First-principles data

At the CHGNet 0.3.0 (machine-learned potential) level, Al2Ga2CdMgO8 [Imm2, orthorhombic] (-2% uniaxial strain along [100]) shows a volume of 10.8 Å³/atom. At the GGA-PBE level, Ni13Hg6Tl3 [P-3m1] shows a largest spin moment on one atom of 0.000 μB. At the DFT-LDA level, TiAsCl [P3m1, trigonal] (-1% biaxial strain in the (0001) plane) shows an energy relative to the unstrained cell of 1.730 meV/atom and a mean in-plane stress, positive in tension of -1.454 GPa. According to GGA-PBE, magnesium lead zinc sulfide (Mg3Pb3Zn2S8) [C2/m, monoclinic] has a hole mass (harmonic mean over directions) of 0.369 m_e. Experiment gives unstrained InGaO3 (P63/mmc) a volume of 11.42 Å³/atom (diffraction). At the DFT-LDA level, InGaO3 [P63/mmc] (-0.8% biaxial strain in the (0001) plane) shows a volume of 11.1 Å³/atom. At the EAM (force field) level, Ni2CuAl3 intermetallic [Pm, monoclinic] (+1.5% biaxial strain in the (100) plane, other dimensions held) (remark: doubtful: it relaxed to a cell whose proportions differ from the given one's by over 8%) shows an energy relative to the unstrained cell of 3.910 meV/atom and a mean in-plane stress, positive in tension of 2.969 GPa. At the GGA-PBE level, TaTiC2 [P4/mmm] shows an elastic Debye temperature of 696.3 K. In the lab, K3Bi (P63/mmc) at ambient pressure shows a volume of 45.17 Å³/atom (diffraction). According to r²SCAN, K3Bi [Fm-3m] (at 2 GPa) has a volume of 35.1 Å³/atom. At the r²SCAN level, manganese nickel platinum oxide (MnNiPt2O6) [Pbam, orthorhombic] shows a magnetic moment of 0.00 μB/atom. At the GGA-PBE level, cadmium zinc sulfide (CdZnS2) [R3m, rhombohedral] shows a lowest optical phonon at the zone centre (negative if imaginary) of 55.92 cm⁻¹. According to GGA-PBE, monoclinic YLiO2 (-1.2% biaxial strain in the (001) plane) has an electron effective mass of 0.48 m_e. According to vdW-DF-C09, W3Fe intermetallic [R-3m, rhombohedral] has a density of states within about 0.2 eV of the Fermi level of 0.778 states/eV per atom, a mean Fermi velocity of 4.618 10⁵ m/s, a spin polarisation near the Fermi level of 28.92 % and a largest spin moment on one atom of 2.101 μB. According to r2SCAN+D3(BJ), Mg3PAs [Pmm2] has a volume of 22.3 Å³/atom. According to GGA-PBEsol, tin lead silicide (Sn3Pb3Si2) [Pmm2, orthorhombic] has a density of states within about 0.2 eV of the Fermi level of 0.189 states/eV per atom. At the GGA-PBE level, copper cadmium zinc oxide (Cu2CdZn2O5) [R3m, rhombohedral] shows a density of 5.786 g/cm³, a mean distance to the nearest neighbour of 2.007 Å, a lattice constant a of 3.293 Å, a lattice constant c of 41.29 Å and a mean distance from the Cu site to its 4 nearest neighbours of 1.993 Å. According to HSE, Li2CaMn3O8 [R-3m] has a largest spin moment on one atom of 2.704 μB. At the MACE-MPA-0 (machine-learned potential) level, Sn2GeSiO8 [Cmm2, orthorhombic] shows a bulk modulus of 200 GPa. According to SevenNet-0 (machine-learned potential), Pt3Zn3Sn2 intermetallic [Pm, monoclinic] (remark: without LO-TO splitting) has a highest zone-center phonon of 217 cm-1. According to PET-MAD-S 1.6 (machine-learned potential), Nb2WMo intermetallic [Cmm2, orthorhombic] (-0.8% uniaxial strain along [100]) has a volume of 16.9 Å³/atom. According to PET-MAD-S 1.6+D3(BJ) (machine-learned potential), SnMg2GeN4 [Pc, monoclinic] (remark: without LO-TO splitting) has a highest zone-center phonon of 740 cm-1. According to GGA-PBEsol, Ni2NBr [P-6m2, hexagonal] (at 10 GPa) has a volume of 11.4 Å³/atom. According to PW91, MgCu2 intermetallic [I4/mmm, tetragonal] (+1.5% uniaxial strain along [100]) has a density of states within about 0.2 eV of the Fermi level of 0.324 states/eV per atom and a mean Fermi velocity of 10.35 10⁵ m/s. According to WC, CuInSn2 intermetallic [P-3m1, trigonal] has a volume of 23.5 Å³/atom. According to PET-OMat-S (machine-learned potential), Mg4Cd4S5Se3 [R3m] has a volume of 26.0 Å³/atom.